Computed values

[PBEsol] Cs2 H4 Pd1 [I4/mmm]: calculated minimum direct band gap = 2.662 eV
[PBEsol+SOC] Cl6 Fr2 Sc1 Tl1 [Fm3̄m] (remark: without LO-TO splitting): ω_max(Γ) = 289 cm-1
[PBEsol] lithium peroxide [Immm]: average volume per atom = 8.5 A^3/atom; vs experimental value: LiO (P63/mmc): volume 8.37 Å³/atom (diffraction)
[CAM-B3LYP] Cs1 F6 Ga1 Sn1 [P1] (remark: doubtful: this method may have relaxed the cell to another structure than the given one): lowest q = 0 optical phonon frequency ν_opt (minus sign if imaginary) = 20.90 cm-1
[PBEsol] Y3Cu3SiGe2 [P-62m] (remark: doubtful): e-ph resistivity at room temperature (I ∥ ab) = 84.73 μΩ cm, ρ_ph(300 K) along c = 29.99 μΩ cm, EPC constant λ = 0.135, mean free path of electrons at room temperature = 13.03 nm
[r2SCAN] Mg1 Sr1 Te2 [R3̄m]: hole effective mass (harmonic mean over directions) = 0.345 m_0
[r2SCAN] Hf2 Pt1 S4 Se2 [C2/m] (remark: doubtful): m_e* = 0.40 m_0
[SG4] Si2 Ta1 Ti1 [Amm2]: DOS near E_F (about ±0.2 eV) = 0.553 states/eV per atom, average v_F = 4.115 10⁵ m/s, direction-averaged Drude plasma frequency = 4.502 eV, direction-averaged ρλ = 11.73 10⁻¹⁶ Ω m²
[MACE-MPA-0 (machine-learned potential)] Al2 As5 B2 Ga1 [R3m]: Hill-averaged shear modulus G_H = 32.28 GPa, isotropic Young's modulus in the Voigt–Reuss–Hill (VRH) scheme = 84.37 GPa, elastic constant C11 = 117.9 GPa, elastic constant C12 = 52.15 GPa, elastic constant C13 = 42.93 GPa, elastic constant C33 = 145.1 GPa
[HSE06] Hf1 Ir2 Ti1 Y1 [I4̄m2] (remark: doubtful: it includes the strain energy of another functional's geometry): formation energy from the elements = -0.91 eV/atom
[PBEsol] Al2 Ga3 In1 P6 [C222]: m_e* = 0.36 m_0
[PET-OMat-S (machine-learned potential)] Ga2 Ni1 Rh3 [P3̄m1], sheared by +2.25% between the [0001] and [112̄0] axes: lowest q = 0 optical phonon frequency ν_opt (minus sign if imaginary) = 110.8 cm-1
[rSCAN] Cl6 Mo1 [P3̄1m], at 1.5 gigapascals: calculated E_g = 1.08 eV
[LDA] Sn1 Ti2 [P6₃/mmc], at 8 gigapascals (remark: doubtful: the average over energy may be far from the value at the Fermi level itself, and can even change the other way): DOS near E_F (about ±0.2 eV) = 0.592 states/eV per atom
[HSE06] As12 Mg4 P6 S1 [I4̄3m]: m_e* = 0.84 m_0
[N12] Al1 Au1 S2 [P2/c], uniaxial [001] strain of +0.75%: calculated E_g = 0.83 eV
[r2SCAN] Ba1 Cu1 O2 Se1 Sr1 [I4/mmm]: DOS near E_F (about ±0.4 eV) = 0.321 states/eV per atom, ω_max(Γ) of the simulation cell = 474.6 cm-1, excess enthalpy over a mechanical mixture of P4/mmm Ba₂CuO₂Se and P4/mmm Sr₂CuO₂Se = 16.28 meV atom⁻¹
[r2SCAN] Au4 Cu1 Si1 [P4/mmm]: DOS near E_F (about ±0.2 eV) = 0.343 states/eV per atom, direction-averaged Drude plasma frequency = 7.450 eV, ħω_p,ab = 7.707 eV, intraband plasma frequency ω_p (E ∥ c) = 6.909 eV, direction-averaged ρλ = 9.415 10⁻¹⁶ Ω m², ρ_0λ within the basal plane = 9.032 10⁻¹⁶ Ω m²
[PET-OMat-S (machine-learned potential)] Se1 Te2 Zn3 [P3m1]: Hill-averaged shear modulus G_H = 21.98 GPa, isotropic Young's modulus in the Voigt–Reuss–Hill (VRH) scheme = 56.65 GPa, elastic constant C11 = 78.98 GPa, elastic constant C12 = 30.07 GPa, elastic constant C13 = 24.11 GPa, elastic constant C33 = 87.99 GPa
[PET-OMat-S (machine-learned potential)] mercury(II) cyanamide [I4̄2d] (remark: without LO-TO splitting): ω_max(Γ) = 2011 cm-1
[PBEsol] silver arsenate [R3c]: average volume per atom = 14.2 A^3/atom; vs experimental value: Ag3AsO4 (P-43n): volume 14.31 Å³/atom (diffraction)
[revTPSS] Ag2 Au1 Zn1 [P4/mmm], lattice fixed to that of AuCu₂Zn: DOS near E_F (about ±0.2 eV) = 0.267 states/eV per atom, average v_F = 10.99 10⁵ m/s
[BEEF-vdW] Sc2N [P63mc]: average volume per atom = 16.2 A^3/atom
[HSE06] Al1 Mn1 Ni1 Ru1 [F4̄3m], uniaxial [001] strain of +2.25%: calculated E_g = 0.00 eV